## PtNiSi2 [Pmn21], (010) surface, 10.8 Å film
PBE results
density of states within about 0.2 eV of the Fermi energy: 0.352 states/eV per atom

## ZrPt3Si4 [Pm], neutral Pt vacancy (site 1 of 3), 32-atom cell
LDA results
density of states within about 0.4 eV of the Fermi energy: 0.393 states/eV per atom

## WZrSb2Cl2 [P-6m2, hexagonal]
rev-vdW-DF2 results
length of lattice vector a: 3.298 Å
c lattice constant: 14.49 Å

## AgTeSe2 [I4/mmm, tetragonal]
PBEsol results
formation energy: -0.02 eV/atom

## wurtzite GaN(10-10) slab [P63mc, hexagonal], 11.2 Å thick layer
PW91 results
theoretical smallest direct gap: 1.492 eV
observed: bulk GaN (2H, P63mc): band gap = 3.4 eV

## MgGeN2 [P3m1], (11-20) surface, 4.8 Å film
RPBE results
CBM depth below vacuum: 3.95 eV

## Bi2Sb2Se3Te3, substitutional Br impurity at the Te site (Br_Te) (site 2 of 3) in a sheet, substitution level 1/6
PBEsol results
substitution energy E_sub: -0.37 eV

## alpha-SnO, 2D sheet, 1-layer-thick film
r²SCAN+rVV10 results
formation energy: -1.34 eV/atom

## HfSi(10-10) slab [P63/mmc, hexagonal], 6.4 Å thick layer
PBEsol results
surface formation energy: 1.52 J m-2

## AuCuFe2Bi2, (001) film, about 8 Å thick
PBEsol results
magnetic moment per atom: 0.89 μ_B/atom

## ScInCS [P3m1, trigonal], neutral C vacancy (V_C), 36-atom host supercell
r²SCANh results
theoretical energy gap between occupied and unoccupied states: 0.716 eV
total magnetic moment per cell: 2 Bohr magnetons
largest atomic spin magnetic moment: 0.594 Bohr magnetons

## Sc2PbSnO6 [R3, rhombohedral], substitutional Mn impurity at the Sc site (Mn_Sc) (site 1 of 2), substitution level 1/6
PBEsol results
substitution energy E_sub: 5.57 eV

## NiSi [Pmmn, orthorhombic]
LDA results
density of states within about 0.2 eV of the Fermi energy: 0.272 states/eV per atom
average vF: 5.907 10⁵ m/s

## Fe8S4Te3Se, 2D sheet
PBEsol results
avg. NN distance rNN: 2.208 Å
height difference Δz between the highest and lowest atoms: 2.753 Å
length of lattice vector a: 7.303 Å
mean nearest-neighbour (NN) distance of selenium for a coordination number of 4: 2.292 Å
mean nearest-neighbour (NN) distance of tellurium for a coordination number of 4: 2.456 Å

## ordered Co2Si0.5Ge0.5(010) slab [P21/m, monoclinic], 3.7 Å thick layer
SevenNet-l3i5 (machine-learned potential) results
surface formation energy: 1.97 J m-2

## PtSe [P42/m, tetragonal]
PET-OMat-S (machine-learned potential) results
V/N: 20.3 Å^3/atom

## TiRu2Al(110) slab [P4/mmm, tetragonal], 4.3 Å thick layer
r²SCAN results
surface formation energy: 2.61 J m-2

## HfSTe [P3m1], sheet, 1 layer
PBE+D3(BJ) results
cleavage energy Ecl: 0.43 J m-2

## Ag5PS4Cl2 [Amm2, orthorhombic]
PET-MAD-S 1.6 (machine-learned potential) results
V/N: 21.5 Å^3/atom
observed: volume = 21.53 Å³/atom (diffraction)

## thortveitite-type Y2Si2O7, neutral Y vacancy (V_Y), 33-atom host supercell
PBE results
theoretical largest gap near EF: 4.973 eV
theoretical energy gap between occupied and unoccupied states: 0.000 eV

## kochkarite (PbBi4Te7) [P-3m1, trigonal], neutral antisite Pb on the Bi sublattice (Pb_Bi) (site 1 of 2), 36-atom cell, chemical potentials of the pure elements
LDA results
remark: doubtful: it includes the strain energy of another functional's geometry
ΔEf: 0.22 eV

## TaW3S8 [Cm], sheet, 1 layer
PBE+D3(BJ) results
formation energy: -0.91 eV/atom

## bixbyite In2O3 [Ia-3, cubic], neutral In vacancy (V_In) (site 2 of 2), 40-atom host supercell
PBE results
mean radial shift ⟨Δr⟩ of the defect's first neighbours (negative if inward): 0.209 Å
maximum host-atom displacement: 0.222 Å

## Ge2NBr [Pmn21, orthorhombic], 2D sheet, 1-layer-thick film
PBE0@PBE results
theoretical bandgap energy: 2.24 eV